compound	symmetry	system	method	remark	result	experiment
Sr2ZnN2	Fmmm	-	SevenNet-l3i5 (machine-learned potential)	-	volume 19.4 Å3/atom	Sr2ZnN2 (I4/mmm): volume 19.24 Å³/atom (diffraction)
zirconium monosulfide	-	film, in (10-10) orientation,, ca. 12 Å thick, outermost sulfur exchanged for nitrogen	HSE06	-	calculated band-gap energy 0.00 eV	-
Ga4PAs3	R3m, rhombohedral	As-site Sn (Sn_As) (site 1 of 3), site fraction 1/12	PBEsol	-	unit cell dimension a 3.972 angstrom; unit cell dimension c 39.25 angstrom; ⟨d⟩ from the doped site to its 4 NNs 2.555 angstrom; relative variation of the volume per atom 1.563 %	-
3C-carborundum (110) surface	F-43m, cubic	20.1 Å thick hydrogen-passivated film	PBE	-	ionisation energy 5.05 eV	-
Sn5GeSi2	I-42m, tetragonal	-	PET-OMat-S (machine-learned potential)	-	bulk modulus B 44 GPa	-
Si4GeC3	P-43m, cubic	-	PBE	-	theoretical density 3.569 g/cc; nearest-neighbor distance averaged over all atoms 2.004 angstrom; unit cell dimension a 4.685 angstrom; mean interatomic distance between germanium and its 4 nearest neighbouring atoms 2.216 angstrom; mean interatomic distance between carbon and its 4 nearest neighbouring atoms 1.974 angstrom	-
CoNiB	Ima2	-	PBE	-	unit cell dimension a 4.210 angstrom; b-axis lattice constant 4.973 angstrom; unit cell dimension c 4.977 angstrom; theoretical density 8.188 g/cc; nearest-neighbor distance averaged over all atoms 2.116 angstrom; minimum atomic pair distance r_min 2.105 angstrom	-
Ni3Cl5Br	Cm, monoclinic	-	vdW-DF2	-	largest atomic spin magnetic moment 1.443 Bohr magnetons	-
CsCl-type MnRh	-	-	PBEsol	-	unit cell dimension a 2.988 angstrom; theoretical density 9.828 g/cc; nearest-neighbor distance averaged over all atoms 2.587 angstrom; minimum atomic pair distance r_min 2.587 angstrom	a = 3.044 Å (diffraction)
W2AlSi3	P4mm	Sn substituting for Si (next to 4 Al, 1 Si and 5 W), 1 in 12	PBEsol	-	DOS near EF (about ±0.4 eV) 0.344 states/eV per atom	-
TaNbCN	P3m1, trigonal	neutral antisite Ta on the Nb sublattice (Ta_Nb), supercell size: 36 atoms	PBE	-	DOS near EF (about ±0.4 eV) 0.549 states/eV per atom	-
InGaAs2	P3m1, trigonal	-	PBEsol	-	volume 25.4 Å3/atom	-
Mg2TiGeO6	R3	Si substituting for Ti, 1 in 4	PET-OMat-S (machine-learned potential)	-	ΔE_sub 1.27 eV	-
HfCoNiSi2	I-4m2, tetragonal	-	WC	-	net spin moment 0.00 μB/atom	-
wurtzite aluminium arsenide (10-10) surface	P63mc, hexagonal	10.4 Å thick	r2SCAN	doubtful: it includes the strain energy of another functional's geometry	E_surf 0.77 J/m²	-
SnSi3 (11-20) surface	R3m, rhombohedral	8.1 Å thick hydrogen-passivated film	RPBE	-	CBM depth below vacuum 3.39 eV	-
CuPt-ordered In2AsSb	R3m, rhombohedral	Sb-site Sn (Sn_Sb), site fraction 1/7	PBEsol	-	DOS near EF (about ±0.4 eV) 0.172 states/eV per atom	-
zinc monoxide	F-43m, cubic	-	HSE06@PBE	-	calculated minimum direct energy gap 2.445 eV	band gap 3.27 eV (zinc blende)
TiO2	P3221	(10-11) surface, 3.9 Å film	PBEsol	-	E_surf 0.54 J/m²	TiO2 (rutile, P42/mnm): mean surface energy 2.2 J/m² (anhydrous surface)
Sb2STe2	R3m	-	PBE+D3(BJ)	doubtful	electron effective mass 0.14 m_0	-
sulvanite-type copper tantalum selenide	-	neutral antisite Cu on the Ta sublattice (Cu_Ta), supercell size: 32 atoms	r2SCAN	-	net spin magnetization integrated over the cell 2 Bohr magnetons; largest atomic spin magnetic moment 0.253 Bohr magnetons	-
H2Mg2SiO5	Cm	neutral H vacancy (site 1 of 2), 40-atom cell	rSCAN	-	net spin magnetization integrated over the cell 1 Bohr magnetons	-
TiGeSi (010) surface	P21/c, monoclinic	4.9 Å thick	PBEsol	-	E_surf 1.92 J/m²	-
Ta3Nb2N5	Amm2, orthorhombic	N-site S (S_N) (site 2 of 5), dopant: S, 20%	LAK	-	DOS near EF (about ±0.4 eV) 0.213 states/eV per atom	-
Fe3MnPtNi (110) surface	P4mm, tetragonal	3.6 Å thick	PBEsol	-	WF 4.70 eV	-
Ta2NbVO10	Pm	-	PBE	doubtful	electron effective mass 1.82 m_0	-
alpha-quartz SiO2	P3121	(0001) surface, 9.2 Å film	PBE	-	CBM depth below vacuum 4.77 eV	SiO2 (amorphous): electron affinity 0.9 eV (300 K, approximate)
phi-AgIn2	I4/mcm, tetragonal	-	PBE	-	DOS near EF (about ±0.2 eV) 0.416 states/eV per atom	-
SnSi2Ge3	I-4m2, tetragonal	neutral antisite Sn on the Ge sublattice (Sn_Ge) (next to 2 Si and 2 Sn), +1% biaxial (001) strain, 54-atom supercell, elemental reference states	PET-MAD-S 1.6 (machine-learned potential)	-	defect formation enthalpy ΔHf 0.41 eV	-
BiSbBr6	-	ultrathin sheet	PBEsol	-	heat of formation -0.83 eV per atom	-
rocksalt lead monotelluride (001) surface	-	9.7 Å thick	HSEsol	-	ionisation energy 4.86 eV	PbTe (Fm-3m): ionisation energy 4.9 eV (photoemission threshold)
HgMg4Te5 (100) surface	I-4, tetragonal	10.2 Å thick	PBEsol	-	CBM depth below vacuum 4.03 eV	-